CaC2-type BaC2
functional: r2SCAN
calculated minimum direct band gap: 2.608 eV

monoclinic As4Ga5Sb in Cm, uniaxial [010] strain of +4.5%
functional: GFN1-xTB (tight binding)
V/N: 25 Å3/atom

orthorhombic MgSe3Zn2 in Immm
functional: PBEsol
V/N: 19 Å3/atom

tetragonal CuMgO2 in P4mm
functional: rev-vdW-DF2
remark: without LO-TO splitting
maximum zone-center phonon frequency (no LO-TO splitting): 703 cm⁻¹

rhombohedral NaNbO3 in R3c
functional: PBE
ρ: 4.413 g cm⁻³
mean NN distance: 2.003 Å
lattice parameter a: 5.544 Å
c-axis length: 13.90 Å
minimum distance from Nb to any other atom: 1.892 Å
measured: a = 5.481, c = 13.685 Å (12 K, neutron powder diffraction); NaNbO3 (perovskite type): density = 4.556 g/cm³ (X-ray cell volume)

hexagonal CaCdZn10 in P6/mmm, uniaxial [11-20] strain of +3.6%
functional: r2SCAN
remark: doubtful
strain energy per atom: -0.361 meV per atom

rhombohedral BiS2Tl in R-3m
functional: PBE
V/N: 28 Å3/atom
measured: volume = 26.59 Å³/atom (295 K, diffraction)

rhombohedral N5Nb4Ta in R-3m, at p = 12 GPa
functional: AM05
remark: doubtful
DOS within ~0.2 eV of E_F: 0.402 states/eV per atom

hexagonal CFKO3Sr in P-6m2
functional: r2SCAN
remark: doubtful
orientationally averaged effective hole mass (harmonic average): 1.928 m_e

L12 MnPd3 in Pm-3m
functional: WC
DOS within ~0.2 eV of E_F: 1.017 states/eV per atom
spin polarisation in the vicinity of the Fermi level: -0.87 %
maximum atom-resolved spin moment: 3.741 μB
measured: MnPd3 (tetragonal, I4/mmm): ordered moment = 4.1 μB (for Mn, 77 K)

monoclinic AsNb3P2 in Cm, +2.25% equibiaxial strain in (001)
functional: PBE
lattice parameter a: 12.29 Å
unit-cell parameter b: 3.475 Å
c-axis length: 9.958 Å
ρ: 6.774 g cm⁻³
mean NN distance: 2.566 Å
shortest P nearest-neighbour distance: 2.527 Å

AgIn in P4/mmm
functional: SevenNet-0 (machine-learned potential)
remark: doubtful: it relaxed to a cell whose proportions differ from the given one's by over 8%
V/N: 21 Å3/atom

orthorhombic AuInSSe in I212121
functional: MACE-MPA-0 (machine-learned potential)
heat of formation: -0.3 eV per atom

orthorhombic B2FeNi in Amm2, uniaxial [010] strain of -1.2%
functional: LDA
lattice parameter a: 3.017 Å
unit-cell parameter b: 2.773 Å
c-axis length: 7.203 Å
ρ: 7.503 g cm⁻³
mean NN distance: 1.944 Å
shortest B nearest-neighbour distance: 1.835 Å

tetragonal AgLaO7Ta2 in I-4m2, -3% axial strain along [110] at fixed cross-section
functional: HSEsol
calculated minimum direct band gap: 2.531 eV

Na2TaNbO6 in P4/m
functional: PBE
calculated minimum direct band gap: 2.222 eV

LiBiO3 in R-3c, on the lattice of LiNbO3
functional: PBEsol
bulk modulus B: 198 GPa

HfO2 in C2/m, -0.8% biaxial strain in the (100) plane
functional: r2SCAN
lattice parameter a: 13.14 Å
unit-cell parameter b: 3.918 Å
c-axis length: 6.906 Å
ρ: 8.202 g cm⁻³
mean NN distance: 1.979 Å
shortest O nearest-neighbour distance: 1.904 Å
measured: unstrained HfO2 (phase not stated): density = 10.1 g/cm³

CdCl2 in P42/mnm
functional: PBE
orientationally averaged effective hole mass (harmonic average): 1.877 m_e

orthorhombic CoFePt in Imm2, uniaxial [010] strain of +2%
functional: EAM (force field)
V/N: 12 Å3/atom

orthorhombic As6BiNi8Sb in Fmm2, +3% axial strain along [001] at fixed cross-section
functional: LDA
DOS within ~0.4 eV of E_F: 0.652 states/eV per atom

monoclinic NaO2V in C2/m, +1.6% equibiaxial strain in (100)
functional: PBEsol
magnetization M: 0.0 μB per atom

orthorhombic O5STi in Pnma, uniaxial [010] strain of -1%
functional: PBEsol
lattice parameter a: 11.13 Å
unit-cell parameter b: 5.202 Å
c-axis length: 6.611 Å
ρ: 2.775 g cm⁻³
mean NN distance: 1.560 Å
shortest O nearest-neighbour distance: 1.463 Å
measured: O5STi (Pnma): a = 10.953, b = 5.152, c = 6.426 Å (298 K, diffraction, on the paper's own axes); unstrained O5STi (phase not stated): density = 2.96 g/cm³

W4CrN5 in I4/m, at 3 GPa
functional: r2SCAN
DOS within ~0.2 eV of E_F: 0.250 states/eV per atom
spin polarisation in the vicinity of the Fermi level: 20.50 %
maximum atom-resolved spin moment: 2.924 μB